When Cd2HgTe3 (space group C222) (biaxially strained by +3% in the (001) plane) is calculated with r²SCAN+rVV10, the calculated band gap is 0.24 eV.

When Sn3Si3C4Ge2 (space group P3m1) is calculated with MS2, the calculated band gap is 0.00 eV.

We ran PW91 on LaYO3 (lanthanum yttriate) (space group P3m1) (biaxially strained by +1.2% in the (0001) plane) and found that its calculated band gap is 3.96 eV.

We ran PW91 on hcp nickel and found that its calculated band gap is 0.00 eV. Experimentally, Ni (phase not stated) has a band gap of 0 eV (a metal, no gap).

When Ba2ScNbO6 (space group P4/mmm) is calculated with GW (G₀W₀@PBE), the calculated band gap is 1.97 eV.

We ran HSE03 on PbSn3O4 (space group Cm) and found that its calculated band gap is 1.89 eV.

We ran PBEsol on LiCo2S2O2 (space group Cm) and found that its calculated band gap is 0.00 eV.

We ran PBE+D3 on NaAgClBr (space group R3m) (-1.5% biaxial strain in the (0001) plane) and found that its calculated band gap is 2.29 eV.

When BaMnO3 (barium manganese trioxide) (space group R3m) (biaxially strained by +1.5% in the (0001) plane) is calculated with r2SCAN, the calculated band gap is 2.20 eV.

When SnAl2GeO6 (space group R3) (biaxially strained by +2.4% in the (0001) plane) is calculated with PBE0@PBE, the calculated band gap is 2.94 eV.

We ran HSE06@PBE on Rb4ZrSe4 (space group P-43m) (biaxially strained by +2% in the (110) plane) and found that its calculated band gap is 3.51 eV.

When CdZnSSe (space group R3m) is calculated with RPBE, the calculated band gap is 1.28 eV. In the lab, Cd0.5Zn0.5S0.5Se0.5 (wurtzite, P63mc) shows a band gap of 2.45 eV (film, 300 K, optical transmission).

When tetragonal trizinc diphosphide is calculated with HSE06@PBE, the calculated band gap is 1.01 eV. In experiments on it, the band gap is 1.5 eV (tetragonal, direct).

When Si7C (space group P-43m) is calculated with r2SCAN, the calculated band gap is 0.00 eV.

When KMgBi (space group P4/nmm) (strained +0.75% in shear between [100] and [001]) is calculated with PBEsol, the calculated band gap is 0.46 eV. Experiment gives unstrained KMgBi (P4/nmm) a band gap of 0.02 eV (single crystal, 5.2 K, scanning tunnelling spectroscopy).

When ordered Mg0.25Zn0.75Cl2 (space group Immm) is calculated with HSE06@PBE, the calculated band gap is 4.40 eV.

When ordered Sn0.5Ge0.5N (space group I-42d) (at a pressure of 6 GPa) is calculated with LDA, the calculated band gap is 0.00 eV.

When an ultrathin sheet of Zr2TeS2Se (cell parameters taken from Sn2TeS2Se) is calculated with HSE06 (remark: doubtful: the step to a band edge, which was taken from another method's bands, may not hold here), the calculated band gap is 0.52 eV.

We ran HSE06 on ordered Hg0.5Cd0.5Se (space group P3m1) and found that its calculated band gap is 0.61 eV.

When ZnSnO2 (space group P4mm) (at a pressure of 6 GPa) is calculated with rev-vdW-DF2, the calculated band gap is 0.69 eV.

We ran HSE06@PBE on h-boron nitride (space group P63/mmc) (uniaxially strained by -2% along [1-100]) and found that its calculated band gap is 4.86 eV. Experimentally, unstrained BN (hexagonal, P63/mmc) has a band gap of 6.0 eV (direct).

When TiSiO4 (titanium orthosilicate) (space group P2) (biaxially strained by -3% in the (100) plane) is calculated with LAK, the calculated band gap is 4.70 eV.

We ran PW91 on MgZn2N2 (space group P-3m1) and found that its calculated band gap is 0.29 eV.

When Ga2PCl (space group P-6m2) is calculated with HSE06@PBE, the calculated band gap is 1.47 eV.

When Ca2AlSb (space group Amm2) is calculated with PBEsol, the calculated band gap is 0.00 eV.

We ran revTPSS on Pb2ZrTiO6 (space group Pmm2) and found that its calculated band gap is 2.39 eV.

We ran r²SCAN+D3(BJ) on GaB3N2As2 (space group Cm) (cell parameters taken from GaB3N2P2) and found that its calculated band gap is 0.00 eV.

When RbGaCuN2 (space group P-4m2) (uniaxially strained by +2% along [001]) is calculated with PBE, the calculated band gap is 0.00 eV.

We ran r2SCAN on ordered Mg0.5Zn0.5O (space group R-3m) and found that its calculated band gap is 3.38 eV. Experimentally, Mg0.5Zn0.5O (alloy) has a band gap of 4.5 eV (film, metastable solid solution).

When TlPbI3 (space group Cmcm) (+4.5% shear strain between [001] and [100]) is calculated with HSEsol, the calculated band gap is 2.81 eV. In experiments on unstrained TlPbI3 (Cmcm), the band gap is 2.17 eV (single crystal, UV-vis-IR absorption spectroscopy).

When fluorite cadmium difluoride (space group Fm-3m) is calculated with PBE, the calculated band gap is 2.92 eV. When it is measured, the band gap is 8.0 eV (cubic fluorite).

We ran r2SCAN on a sheet of TiBr3 (+1.5% uniaxial strain along a shortest lattice vector, other dimensions held) (remark: doubtful: the gap is so narrow that the bands may be crossed or inverted) and found that its calculated band gap is 0.11 eV.